{"compound": "Ru₂Co₅Ge₂Si₂", "space_group": "#156", "method": "MS2", "average DOS within approximately ±0.4 eV of the Fermi level [states/eV per atom]": 0.699, "spin polarization P close to the Fermi level [%]": -14.89, "largest single-site spin moment (m_max) [Bohr magnetons]": 1.775}
{"compound": "TiBrCl", "space_group": "#129", "system": "(101)-oriented surface, 10.8 Å thin film", "method": "LDA", "γ_surf [J m⁻²]": 0.23}
{"compound": "tetragonal zirconium oxide", "system": "(100)-oriented surface, 8.9 Å thin film", "method": "rigid-ion Morse (force field)", "remark": "doubtful: this method may have relaxed the cell to another structure than the given one", "γ_surf [J m⁻²]": 2.47, "measured": "ZrO2 (tetragonal, P42/nmc): mean surface energy = 0.9 J/m² (powder, nanostructure, surface enthalpy, nanocrystalline, area from XRD crystallite size, oxide melt solution calorimetry)"}
{"compound": "C", "space_group": "Fmmm", "system": "neutral H interstitial, 24-atom cell, from the pure elements", "method": "r2SCAN+rVV10", "remark": "doubtful: it includes the strain energy of another functional's geometry", "E_f [eV]": 1.65}
{"compound": "In₃Ga₂P₂As₃", "space_group": "#160", "system": "(112̄0)-oriented surface, 4.1 Å thin film", "method": "PET-OMAD-S (machine-learned potential)", "γ_surf [J m⁻²]": 0.53}
{"compound": "Mg₄CdS₅", "space_group": "#160", "system": "(112̄0)-oriented surface, 8.1 Å thin film", "method": "revTPSS", "remark": "doubtful: it includes the strain energy of another functional's geometry", "γ_surf [J m⁻²]": 0.54}
{"compound": "NiCu₂", "space_group": "#225", "system": "Co_Ni, 1 out of 8", "method": "r²SCAN", "remark": "doubtful", "substitution energy [eV]": 0.40}
{"compound": "Ag₂O (argentous oxide)", "system": "film, in (111) orientation,, ~11 Å thick, outermost O replaced by Se", "method": "r²SCAN", "VBM depth below vacuum [eV]": 5.25}
{"compound": "Ge₃Si₂", "space_group": "#8", "method": "PET-OMat-S (machine-learned potential)", "mean atomic volume [Å3/atom]": 22.3}
{"compound": "ZrW₂N₃", "space_group": "#36", "method": "BLYP", "calculated band-gap energy [eV]": 0.00}
{"compound": "SnPt₃S₂Se₆", "system": "free-standing 2D crystal", "method": "LDA", "calculated band-gap energy [eV]": 0.96}
{"compound": "TiGeSi", "space_group": "#15", "system": "(001)-oriented surface, 8.6 Å thin film", "method": "GGA-PBEsol", "average nearest-neighbor distance [Å]": 2.528, "height difference between the highest and lowest nuclei in the film [Å]": 6.824, "shortest interatomic distance d_min [Å]": 2.442}
{"compound": "Al5P4As", "space_group": "I-4", "system": "(100) surface, 13.2 Å film", "method": "HSE06", "calculated Eg^dir [eV]": 1.582}
{"compound": "CdTeMoO₆", "space_group": "#113", "system": "free-standing 2D crystal, 1 layer thick", "method": "HSE06@PBE", "VBM depth below vacuum [eV]": 8.87}
{"compound": "MgSnGeSiN₄", "space_group": "#1", "method": "SevenNet-0 (machine-learned potential)", "θD from the mean sound velocity [K]": 456.2}
{"compound": "Ni₃Fe", "system": "film, in (111) orientation,, ~10 Å thick, outermost Ni replaced by Pd", "method": "GGA-PBE", "average DOS within approximately ±0.2 eV of the Fermi level [states/eV per atom]": 0.815, "largest single-site spin moment (m_max) [Bohr magnetons]": 3.021}
{"compound": "V₂RuFe", "space_group": "#123", "system": "(110)-oriented surface, 4.1 Å thin film", "method": "GGA-PBE", "remark": "doubtful", "workfunction [eV]": 4.25}
{"compound": "Co2Ni2GeSi3", "space_group": "Amm2", "method": "GGA-PBEsol", "average DOS within approximately ±0.4 eV of the Fermi level [states/eV per atom]": 0.450, "spin polarization P close to the Fermi level [%]": -19.65, "largest single-site spin moment (m_max) [Bohr magnetons]": 0.335, "ΔE_mix vs. Amm2 Ni₄GeSi₃ and Amm2 Co₄GeSi₃ [meV atom⁻¹]": -26.61}
{"compound": "GaBSb2", "space_group": "P3m1", "method": "SCAN", "remark": "doubtful: it includes the strain energy of another functional's geometry", "heat of formation [eV/atom]": 0.29}
{"compound": "Mo (molybdenum)", "system": "(110)-oriented surface, 11.1 Å thin film", "method": "LDA (VWN)", "calculated band-gap energy [eV]": 0.00, "measured": "bulk Mo (Im-3m): band gap = 0 eV (a metal, no gap)"}
{"compound": "TiGe2", "space_group": "Immm", "system": "(010) surface, 5.3 Å film", "method": "GGA-PBEsol", "γ_surf [J m⁻²]": 1.61}
{"compound": "SnSi₃Ge₄", "space_group": "#1", "system": "C_Ge (site 1 of 4), 1 out of 16", "method": "vdW-DF-cx", "remark": "doubtful: it includes the strain energy of another functional's geometry", "substitution energy [eV]": 1.86}
{"compound": "GaTe", "system": "neutral Te-on-Ga antisite (site 3 of 3) in a sheet, 36-atom cell", "method": "PBE+D3", "total magnetization of the cell [Bohr magnetons]": 1, "largest single-site spin moment (m_max) [Bohr magnetons]": 0.394}
{"compound": "InGaNAs", "space_group": "#156", "method": "LDA", "remark": "doubtful: it includes the strain energy of another functional's geometry", "heat of formation [eV/atom]": -0.14}
{"compound": "CoGa", "system": "film, in (110) orientation,, ~12 Å thick, outermost Ga replaced by Ti", "method": "GGA-PBE", "workfunction [eV]": 4.63}
{"compound": "In₃AlN₄", "space_group": "#6", "system": "neutral Vac_N (site 1 of 4), 32-atom host supercell", "method": "r2SCAN+rVV10", "calculated largest energy gap near the Fermi level [eV]": 1.554, "calculated E_LUMO − E_HOMO [eV]": 0.000}
{"compound": "Ni2Ga2S4BrCl3", "system": "sheet", "method": "GGA-PBEsol", "remark": "doubtful", "spin polarization P close to the Fermi level [%]": 3.34}
{"compound": "Sr3Zn6Sb2As4", "space_group": "C2/m", "method": "GGA-PBEsol", "mean atomic volume [Å3/atom]": 23.3}
{"compound": "LiInSe₂ (LISe)", "space_group": "#33", "system": "(010)-oriented surface, 12.8 Å thin film", "method": "PBE0@PBE", "EA [eV]": 3.73}
{"compound": "2H-tungsten telluride", "system": "free-standing 2D crystal, 3-layer", "method": "r2SCAN+rVV10", "VBM depth below vacuum [eV]": 4.84}
{"compound": "monoclinic tricobalt tetraselenide", "method": "LDA", "average DOS within approximately ±0.2 eV of the Fermi level [states/eV per atom]": 0.884, "spin polarization P close to the Fermi level [%]": -10.40, "largest single-site spin moment (m_max) [Bohr magnetons]": 0.230}
{"compound": "TaNbCN", "space_group": "#160", "system": "W_Nb, 1 out of 7", "method": "PET-OMat-S (machine-learned potential)", "substitution energy [eV]": 1.78}